Computed values

With r²SCAN, we obtain for AuCd (space group P6/mmm) an atomic volume of 22.1 Å^3/atom. In the lab, AuCd (Pm-3m) shows a volume of 18.30 Å³/atom (diffraction).
Calculations on NaZn4Sb3 (space group P63/mmc) with r²SCAN yield a ρ of 5.44 g/cc, an E_hull (compound itself excluded from the hull) of 9 meV per atom, a cohesive energy E_c of 2.01 eV atom⁻¹ and an electronic density of states at the Fermi level N(E_F) of 0.04 per eV per atom.
With r²SCAN, we obtain for PdSi2Th6 (space group I4/mcm) an atomic volume of 26.8 Å^3/atom.
With r2SCAN+U, we obtain for Li5Fe3Ga2O10 (space group Pm) a maximum atomic magnetic moment μ_max of 3.73 μ_B, a magnetic polarization J of 0.00 T and a ferromagnetic stabilization energy relative to the lowest competing magnetic order of -219 meV per magnetic atom.
With r2SCAN+rVV10 with independent particles and HSE06's gap, we obtain for CsMgP (space group P4/nmm) (gap: HSE06, wavelength: 589, thickness: 500) an ε_∞ (IPA) of 6.09.
Calculations on Ca4SbPO (space group P4/nmm) with r2SCAN+rVV10 yield a ρ of 3.21 g/cc, an E_hull (compound itself excluded from the hull) of 71 meV per atom and a cohesive energy E_c of 4.41 eV atom⁻¹.
With r2SCAN linear response, Monte Carlo, we obtain for FeCo3 (space group Immm) (transition: Curie) a T_C (linear response) of 2262 K.
Calculations on Ag2AlCrO4 (space group R-3m) with r²SCAN yield a ρ of 6.51 g/cc, an E_hull (compound itself excluded from the hull) of 6 meV per atom and a cohesive energy E_c of 4.94 eV atom⁻¹.
With GGA-PBE, we obtain for CrZn2 (space group P6/mmm) a total magnetic moment per atom of 0.00 μ_B/atom.
Calculations on HoErN2 (space group R-3m) with r2SCAN+rVV10 yield a ρ of 10.64 g/cc and an E_hull (compound itself excluded from the hull) of 0 meV per atom.
With r²SCAN, we obtain for Na2GeTeO6 (space group R3) a total magnetic moment per atom of 0.00 μ_B/atom.
Calculations on CsAgCl3 (space group I4/mmm) with GGA-PBE yield a ρ of 3.82 g/cc, an E_hull (compound itself excluded from the hull) of -64 meV per atom, a cohesive energy E_c of 2.64 eV atom⁻¹ and an electronic density of states at the Fermi level N(E_F) of 0.13 per eV per atom.
With r²SCAN, we obtain for CdGaKS3 (space group P222_1) a ρ of 3.33 g/cc.
With HSE, we obtain for Ag6V2O7 (space group R-3) a calculated smallest valence-to-conduction band separation at the same k-point of 1.78 eV.
Calculations on LiTi3C2 (space group P63/mmc) (no spin) with r²SCAN yield a formation energy per atom of -0.63 eV atom⁻¹.
With r2SCAN+rVV10, we obtain for NaBiCl4 (sodium tetrachlorobismuthate) (space group I4_1/a) a ρ of 4.07 g/cc, an E_hull (compound itself excluded from the hull) of 42 meV per atom and a cohesive energy E_c of 2.98 eV atom⁻¹.
With DD-RSH-CAM, we obtain for NaBeP (space group P4/nmm) a calculated bandgap of 2.54 eV.
With r²SCAN, we obtain for MgMn2Ni3Si3 (space group Pnma) an E_AFM − E_FM at the same geometry of 24.1 meV per magnetic atom, a change in the magnetic energy difference (antiparallel minus parallel) per 1% volume increase of -0.97 meV per magnetic atom, a volume expansion with ferromagnetically aligned spins relative to antiferromagnetically aligned spins of -0.22 % and a ratio of magnetic moment magnitudes, parallel to antiparallel spin order of 0.99.
With r²SCAN, we obtain for Bi2Th (space group P4/nmm) an atomic volume of 32.2 Å^3/atom. Measurements on it find a volume of 31.27 Å³/atom (diffraction).
Calculations on CsLiSO3·2H2O (space group Cm) with r²SCAN yield an atomic volume of 12.7 Å^3/atom. In the lab, it shows a volume of 12.84 Å³/atom (diffraction).
Calculations on Tl4CdTe3 (space group Iba2) with r2SCAN+rVV10 yield a ρ of 8.41 g/cc and a cohesive energy E_c of 2.64 eV atom⁻¹.
With r2SCAN+U, we obtain for F6NbV (space group Fm-3m) a maximum atomic magnetic moment μ_max of 2.18 μ_B and a magnetic polarization J of 0.00 T.
Calculations on Ba2O11Pa2Pb2 (space group Cmmm) with r²SCAN yield a ρ of 7.63 g/cc, an E_hull (compound itself excluded from the hull) of 47 meV per atom and a cohesive energy E_c of 5.84 eV atom⁻¹.
With r²SCAN, we obtain for CaF6Pb2 (space group I4/mmm) an atomic volume of 16.0 Å^3/atom.